Calculated properties

| formula | symmetry | lab value | functional | enthalpy of formation [eV/atom] |
|---|---|---|---|---|
| Mn2O5As | C2/c | - | r²SCAN+U | -1.81 |
| corundum-type V2O3 | R-3c | formation enthalpy -1218.8 kJ/mol, or -2.5264 eV/atom (hexagonal, 298 K) | r²SCAN | -2.65 |
| Sn2SeCl2 | P-3m1 | - | r²SCAN+rVV10 | -0.83 |
| Ti2PbCaO6 | R3 | - | r²SCAN | -2.97 |
| CdBaOS | P6_3mc | - | r²SCAN | -1.90 |
| Cs3As | Fm-3m | - | r²SCAN | -0.39 |
| PtCOCl2 | P-4 | - | r²SCAN+D4 | -0.70 |
| Zn7(ClO4)(NO3)13 | P3 | - | r²SCAN+rVV10 | -0.58 |
| antiperovskite Mg3AsN | Pm-3m | - | r²SCAN | -0.89 |
| AuTlSe2 | Pmmm | - | r²SCAN | -0.24 |
| BaCsI3 | Pnma | - | r²SCAN+rVV10 | -1.97 |
| Co2Sc | P6_3/mmc | Co2Sc (Fd-3m): formation enthalpy -97.5 kJ/mol (give or take 0.022, by direct synthesis calorimetry) | GGA-PBE | -0.35 |